At the HSE06@PBE level, a 2D sheet of ZrSe2 (zirconium diselenide) shows a calculated band gap of 1.2 eV.
According to GLLB-SC, a 2D sheet of PbTe (lead telluride) has an electron effective mass of 0.14 m0.
According to DFT (LDA), BN (boron nitride) [P-6m2] (remark: without LO-TO splitting) has a highest-frequency Γ mode without LO–TO splitting of 1393 1/cm. As measured, BN (hexagonal, AA' stacking, P63/mmc) has a highest zone-centre phonon of 1367 cm⁻¹ (infrared spectroscopy).
According to DFT-PBE, ScNbVMo [Pm] (+1.5% uniaxial strain parallel to [100]) has a calculated band gap of 0.0 eV.
At the DFT-HSE06 level, PbCdSeTe [R3m] (at p = 6 GPa) (remark: doubtful: the k-points may have missed a band edge, or a crossing of bands) shows a calculated band gap of 0.3 eV.
According to MS2, Ni2AsI [R3m] has a N(E) within ~0.2 eV of EF of 0.940 states/eV per atom and an average Fermi velocity of 4.031 10⁵ m/s.
According to r2SCAN+rVV10, MgCdHgS3 [P3m1] has a bulk modulus of 62 GPa.
At the DFT-PBEsol level, LiPd2Si [Fm-3m] shows a N(E) within ~0.2 eV of EF of 0.417 states/eV per atom, an average Fermi velocity of 7.660 10⁵ m/s, a Hill shear modulus of 46.96 GPa, an aggregate Young's modulus Y (VRH) of 128.2 GPa, a second-order elastic constant C11 of 185.4 GPa and a second-order elastic constant C12 of 145.7 GPa.
According to DFT-r2SCAN, In2PSb [P3m1] has an average volume per atom of 30 Å³ per atom.
At the DFT-PBEsol level, B1 yttrium monosulfide (at p = 6 GPa) shows an average volume per atom of 19 Å³ per atom. In the lab, YS (Fm-3m) at ambient pressure shows a volume of 20.65 Å³/atom (diffraction).
At the PBEsol+D3 level, AlBiO3 [R-3] (remark: doubtful: it relaxed to a cell whose proportions differ from the given one's by over 8%) shows a calculated band gap of 2.4 eV.
At the DFT-PBE level, HfZr3N4 [P4/mmm] (ε_biax = +1.2% in the (001) plane) shows an average volume per atom of 12 Å³ per atom.
According to HSE06@PBE, beta-germanium nitride (+3.6% [1-100] uniaxial strain, lateral dimensions fixed) has a calculated band gap of 3.1 eV.
At the rSCAN level, RbGaCuAs2 [P-4m2] (at 2 GPa) (remark: doubtful) shows a N(E) within ~0.2 eV of EF of 0.188 states/eV per atom.
According to DFT-PBE, dhcp copper has a second-order elastic constant C33 of 244.1 GPa and a second-order elastic constant C44 of 39.72 GPa.
At the SCAN level, α-MoB2 [P6/mmm] (remark: doubtful: it includes the strain energy of another functional's geometry) shows a formation energy of -0.2 eV/atom. Experiment gives it a formation enthalpy of -96.2 kJ/mol (hexagonal, 298 K).
At the HSE06@PBE level, a sheet of In5GaS6 shows a calculated direct band gap of 2.660 eV.
At the r2SCAN+D3(BJ) level, Sr2N [R-3m] shows a density of 3.584 g cm⁻³, an average nearest-neighbor distance of 2.595 angstrom, a unit-cell parameter a of 3.821 angstrom, a c of 20.80 angstrom and an average Sr-site bond length (3 nearest neighbors) of 2.595 angstrom. In the lab, Sr2N (R-3m) shows a density of 3.547 g/cm³ (X-ray) and a = 3.857, c = 20.696 Å (anti-CdCl2 type, neutron powder diffraction).
According to LAK, Ta4Ru2N3 [C2/m] has a N(E) within ~0.2 eV of EF of 0.541 states/eV per atom.
At the DFT-PBE level, osbornite (titanium nitride) shows an average volume per atom of 10 Å³ per atom. As measured, TiN (Fm-3m) has a volume of 9.49 Å³/atom (diffraction).
At the rev-vdW-DF2 level, α-tin monosulfide [Pnma] shows a Hill shear modulus of 20.74 GPa, an aggregate Young's modulus Y (VRH) of 51.27 GPa, a polycrystalline Poisson's ratio ν (Hill average) of 0.236, a longitudinal acoustic velocity (polycrystalline average) of 3.437 km s⁻¹ and a transverse acoustic velocity vT in polycrystalline form of 2.021 km s⁻¹. In the lab, it shows a shear modulus of 23.1 GPa (at room temperature, from the speeds of sound, on a sintered polycrystal), a Young's modulus of 39.6 GPa (ultrasonic pulse echo), a Poisson's ratio of 0.251 (polycrystal, 97% dense, ultrasonic longitudinal and transverse speeds), a longitudinal speed of sound of 3715 m/s (ultrasonic pulse echo) and a transverse speed of sound of 1701 m/s, or 1.701 km/s (ultrasonic pulse echo).
According to DFT-r2SCAN, NaScHf2O6 [Amm2] has a mh* (harmonic average over directions) of 1.742 m0.
At the DFT-PBEsol level, BaSrHfTiO6 [I-4] shows a unit-cell parameter a of 5.691 angstrom, a c of 8.078 angstrom, a density of 6.947 g cm⁻³ and an average nearest-neighbor distance of 2.135 angstrom.
At the DFT-PBEsol level, SnPbGe2 [Pmm2] shows an average volume per atom of 30 Å³ per atom.
At the PET-OMat-S+D3(BJ) (machine-learned potential) level, wolframite-type magnesium tungstate (ε_biax = -0.8% in the (100) plane) shows an average volume per atom of 11 Å³ per atom. In the lab, unstrained MgWO4 (P2/c) shows a volume of 11.00 Å³/atom (diffraction).
At the DFT-r2SCAN level, MgSr2TeO6 [P4/mmm] shows an average volume per atom of 13 Å³ per atom.
At the MS2 level, a sheet of HfS2 shows an electron effective mass of 0.44 m0.
At the MEAM (force field) level, FeCo3 [P4/mmm] (ε_biax = +1% in the (001) plane) shows an E_strain of 1.494 meV atom⁻¹ and an average in-plane stress (tensile positive) of 2.081 GPa.
According to SCAN, In2AlP2Sb [Imm2] has an average volume per atom of 27 Å³ per atom.
According to MACE-MPA-0 (machine-learned potential), post-perovskite gallium oxide has a ΔE (vs. C2/m phase) of 266.2 meV atom⁻¹.
According to DFT-r2SCAN, Rb4CoGe2O7 [P-1] has a largest single-site spin moment (m_max) of 2.630 μ_B.
According to DFT-PBE, Hf2MoN3 [P-3m1] (ε_biax = +2.4% in the (0001) plane) has a N(E) within ~0.2 eV of EF of 0.514 states/eV per atom and an average in-plane stress (tensile positive) of 6.935 GPa.